Computed values

formula & symmetry & system & functional & result & experiment \\
\hline
FePO4 & I4_1/amd, #141 & - & r2SCAN+U & V/N 9.8 Å^3/atom & FePO4 (P3121): volume = 13.94 Å³/atom (diffraction) \\
ScAgC & P4/mmm, #123 & - & DFT (r2SCAN) & density 6.24 g cm⁻³; energy above the convex hull of competing phases 44 meV atom⁻¹; E_coh per atom 5.19 eV/atom; electronic density of states at the Fermi level N(EF) 0.30 per eV per atom & - \\
WRe4OsC3 & P6_3mc, #186 & - & DFT (r2SCAN) & density 18.42 g cm⁻³; energy above the convex hull of competing phases 26 meV atom⁻¹; E_coh per atom 7.76 eV/atom; electronic density of states at the Fermi level N(EF) 0.24 per eV per atom & - \\
Ti6Cr6SnGe5 & P21/m & - & DFT (r2SCAN) & largest atom-resolved magnetic moment 2.83 μB; saturation magnetization 0.00 T; magnitude of the spin polarisation P at the Fermi energy 0.00 % & - \\
NiCo3S4 & P1, #1 & - & r2SCAN+rVV10 & density 5.53 g cm⁻³; energy above the convex hull of competing phases 33 meV atom⁻¹; E_coh per atom 4.49 eV/atom; electronic density of states at the Fermi level N(EF) 0.23 per eV per atom & - \\
LiInSe2 & R-3m, #166 & - & hybrid DFT (HSE06) & calculated E_gap 1.61 eV & LiInSe2 (Pna21): band gap = 2.85 eV \\
Li8O(SO4)3 & Fm-3c, #226 & - & DFT (r2SCAN) & magnetic moment per atom 0.00 μ_B/atom & - \\
Al2Ge & Pmma, #51 & - & DFT (r2SCAN) & magnetic moment per atom 0.00 μ_B/atom & - \\
Zn3BN3 & I-43m, #217 & - & DFT (r2SCAN) & density 5.14 g cm⁻³; energy above the convex hull of competing phases 228 meV atom⁻¹; E_coh per atom 3.76 eV/atom; electronic density of states at the Fermi level N(EF) 0.17 per eV per atom & - \\
MnV2F6 & P42/mnm & - & r2SCAN+U & formation energy from the elements -2.98 eV/atom & - \\
LaGeO2(PO4) & P2_1, #4 & - & r2SCAN+rVV10 & density 4.84 g cm⁻³; energy above the convex hull of competing phases 182 meV atom⁻¹; E_coh per atom 5.90 eV/atom & - \\
MnCrTe2 & P2/c & - & r2SCAN+rVV10 & calculated E_gap 0.00 eV & - \\
Mn4SiB2 & Cmmm, #65 & - & DFT (r2SCAN) & modulus of rigidity (G) 99 GPa; Young's modulus 231 GPa & - \\
Nb6Mn6Ge4BAs & P-62m, #189 & double counting: fixed, bands: r2scan, kelvin: 600 & r2SCAN+DMFT at 600 K with a fixed double counting & magnetic-ion PDOS normalized to the total DOS at the poorer DMFT gap edge (0 when the gap is absent or determined by a wide band) 0.00 % & - \\
CsMnIrH6 & P312, #149 & - & DFT (r2SCAN) & formation energy from the elements -0.31 eV/atom & - \\
Hg3As4O12Cl2 & R-3 & - & hybrid DFT (HSE06) & calculated minimum vertical gap between the valence and conduction bands 2.31 eV & - \\